When a (010)-oriented WPt5 surface [Cmmm, No. 65] (film thickness 17.6 Å) is calculated with r2SCAN meta-GGA, the WF is 5.08 eV.

When a thin (110)-oriented layer of Sc2HfGa (about 9 Å thick, orientation given in the ordered crystal's axes, with aluminum in place of the outermost gallium) is calculated with r2SCAN meta-GGA, the WF is 3.78 eV.

When the (110) surface of Fe2Ir5Ni2 [C2/m] (10.6 Å film) is calculated with HSE06 hybrid DFT (remark: not the ground state), the WF is 4.66 eV.

When a (100)-oriented CaZrP surface [P4/nmm, No. 129] (film thickness 18.5 Å) is calculated with r2SCAN+SOC, the WF is 3.45 eV.

We ran r2SCAN meta-GGA on a (11-20)-oriented Y2C surface [P-3m1, No. 164] (film thickness 7.1 Å) and found that its WF is 2.78 eV. In the lab, Y2C (R-3m) shows a work function of 2.9 eV (polycrystal, photoelectron spectroscopy).

When a (100)-oriented YbMn2Ge2 surface [I4/mmm, No. 139] (film thickness 7.8 Å) is calculated with mBEEF (remark: doubtful), the WF is 4.03 eV.

We ran DFT (PBEsol) on a (11-20)-oriented VHf2TaC4 surface [R-3m, No. 166] (film thickness 6.3 Å) and found that its WF is 3.74 eV.

When a (0001)-oriented TaNb2Co9 surface [R-3m, No. 166] (film thickness 6.2 Å) is calculated with DFT (PBEsol), the WF is 4.87 eV.